Calculated properties

Q: What does PBEsol give for La6CoSn2 (P-62m) (remark: without LO-TO splitting)?
A: The highest zone-center phonon is 135 cm-1.

Task: estimate the LDA result for BaZrN2 (R-3m) (remark: without LO-TO splitting).
Answer: highest zone-center phonon 577 cm-1

Task: estimate the PET-MAD-S 1.6 (machine-learned potential) result for HgSiCl6 (R-3) (remark: without LO-TO splitting).
Answer: highest zone-center phonon 358 cm-1

Task: estimate the PET-MAD-S 1.6 (machine-learned potential) result for Cs3RbK2Sb2 (P3m1) (remark: without LO-TO splitting).
Answer: highest zone-center phonon 113 cm-1

Q: What does MACE-MPA-0 (machine-learned potential) give for HfCo2P2 (I4/mmm) (remark: without LO-TO splitting)?
A: The highest zone-center phonon is 456 cm-1.

Task: estimate the GFN1-xTB (tight binding) result for a sheet of TiS2 (+1% biaxial strain in its plane) (remark: without LO-TO splitting).
Answer: highest zone-center phonon 296 cm-1

Q: What does MACE-MPA-0 (machine-learned potential) give for Mo2CrMn (Fm-3m) (remark: without LO-TO splitting)?
A: The highest zone-center phonon is 235 cm-1.

In the lab, PdS (tetragonal PdS, P42/m) shows a highest zone-centre phonon of 400.1 cm⁻¹ (ceramic, 10 K, Raman scattering).
Task: estimate the MACE-MPA-0 (machine-learned potential) result for palladium monosulfide (P63/mmc) (remark: without LO-TO splitting).
Answer: highest zone-center phonon 200 cm-1